Calculated properties

CaCu5-type LaNi$_{5}$ / AM05 / spin moment at the Ni site 0.32 μ_B
vaesite (NiS$_{2}$) / B3LYP / spin moment at the Ni site 1.48 μ_B; vs measured: ordered moment 1.205 μB (for Ni, 1.5 K, time-of-flight neutron powder diffraction)
Ni3 O6 Te1 (R3, #146) / r2SCAN0 / spin moment at the Ni site 1.75 μ_B; vs measured: ordered moment 2.03 μB (for Ni, neutron powder diffraction)
Heusler Ni$_{2}$MnSn / optB88-vdW / spin moment at the Ni site 0.22 μ_B / spin moment at the Mn site 3.52 μ_B